DFT results

SrAg3Ga2 (C2/m), (110) surface, 4.1 Å film | r²SCAN | surface formation energy 0.88 J/m^2
(001) Sc$_3$Se surface (Cmcm), 12.7 Å film | MACE-MPA-0 (machine-learned potential) | surface formation energy 1.39 J/m^2
Nb2CP (P63/mmc) | DFT-LDA | near-Fermi-level density of states (DOS, window half-width ≈ 0.4 eV) 0.348 states/eV per atom
Sn2SiS4 (Cm) | GGA-PBEsol (remark: doubtful: it relaxed to a cell whose proportions differ from the given one's by over 8%) | computed energy band gap 0.54 eV; vs experimental value: Sn2SiS4 (monoclinic, P21/c): band gap = 2.0 eV
LaPt3B (Pm), neutral B-on-Pt antisite (12-fold site), 30-atom cell, from the pure elements | r²SCAN | defect formation energy 3.25 eV
RbLiSnCl6 (P312), (11-20) surface, 9.7 Å film | HSE | computed minimum direct band gap 2.762 eV
ScIr2In (Fm-3m), Sn substituting for In, 1 in 8 | HSE | energy of substitution 0.21 eV
LiAgScAlSe4 (I-4) | HSE | computed energy band gap 3.10 eV
L12 InAg$_3$ | r²SCAN | a 4.187 angstrom | mass density 9.916 g/cm³ | nearest-neighbor distance averaged over all atoms 2.961 angstrom | minimum interatomic distance 2.961 angstrom; vs experimental value: a = 4.144 Å (diffraction)
YScHf2P4 (P2/m) | r2SCAN+SOC | near-Fermi-level density of states (DOS, window half-width ≈ 0.4 eV) 0.324 states/eV per atom
LiBa2ReN4 (P21/m), W substituting for Re, 1 in 4 | r²SCAN (remark: doubtful: two programs disagree under PBEsol) | energy of substitution 0.88 eV
Sr₃Sc₄O₉ (R3), Hg on the Sc site (site 2 of 4), site fraction 1/8 | EV93 | net spin magnetisation per cell 1.001 Bohr magnetons | highest spin moment of any atom 0.137 Bohr magnetons